First-principles data

Compound	Symmetry	Case	Theory	Remark	Result	experiment
γ′-TiCo3	-	-1.5% biaxial strain in the (110) plane	LDA	-	DOS within ~0.2 eV of E_F 1.328 states/eV per atom; average electron speed at the Fermi level 2.474 10⁵ m/s; highest spin magnetic moment among all atomic sites 0.002 Bohr magnetons; total energy per atom referenced to zero strain 7.927 meV atom⁻¹; average in-plane stress (tensile positive) -8.126 GPa	-
TiCoGe	P-62m, No. 189	-	PBEsol	-	formation enthalpy -0.67 eV/atom	-
Cs3AgH4	Imm2, No. 44	-	HSE06	doubtful	hole effective mass (harmonic mean over directions) 1.299 m_e	-
La3NbO7	Cmcm, No. 63	-	r2SCAN	-	mean atomic volume 15.0 Å3/atom	volume 15.01 Å³/atom (diffraction)
Sb2S2Se	R3m, No. 160	-	r2SCAN+D3(BJ)	-	lowest Γ-point phonon frequency excluding acoustic modes (imaginary reported as negative) 48.31 cm⁻¹	-
L12 yttrium trialuminide	Pm-3m, No. 221	-	PBEsol	-	lowest Γ-point phonon frequency excluding acoustic modes (imaginary reported as negative) 182.7 cm⁻¹	-
HfTi5Sn4	P4/m, No. 83	+1.5% biaxial strain in the (001) plane, other dimensions held	r2SCAN-L	-	DOS within ~0.2 eV of E_F 0.943 states/eV per atom	-
LaAg2GeSb	P4/nmm, No. 129	-	SCAN	doubtful	DOS within ~0.2 eV of E_F 0.163 states/eV per atom	-